Calculated properties

cubic YbPd3B in Pm-3m, cubic was studied in LDA+U, where its mean atomic volume equals 15 Å^3/atom. As measured, it has a volume of 13.66 Å³/atom (diffraction).